Calculated properties

compound	space group	system	observed	method	mean atomic volume [Å³ per atom]
LiHfAu4	C2/m	-	-	r2SCAN	17.4
Cu₂YTe₃	C2/m	-	-	r2SCAN	27.6
Al₁₃Pd₂	I4/m	-	-	r2SCAN	16.6
orthorhombic Zn₂BaAs₂	-	-	volume = 23.19 Å³/atom (diffraction)	r2SCAN+rVV10	22.8
ordered Mg₀.₅Zn₀.₅SiP₂	I4̄	-	-	HSE06	20.0
Ir₂Fe	Immm	-	-	r2SCAN	13.6
Sc₃Tl₂Te₆	C2/m	-	-	r2SCAN+rVV10	32.6
Nb2N	P-3m1	-	-	rev-vdW-DF2	13.6
LuSeO₃Cl	Pnma	-	-	r2SCAN	17.8
SrTe₂	I4/mcm	-	-	r2SCAN+rVV10	34.6
TiVGaN	P63mc	no spin	-	r2SCAN	12.2
Al₂Ba₄NaB₈O₁₈Br₃	P4₂nm	-	volume = 13.98 Å³/atom (296 K, diffraction)	r2SCAN0	14.1
Al₃CoO₆	R3	-	-	r2SCAN+U+rVV10	8.5
FeMg₃O₄	C2/m	-	-	r2SCAN+U	9.6
SrCa2CdO4	R-3m	-	-	r2SCAN	14.3
Pr6P5	C2/m	-	-	r2SCAN	28.5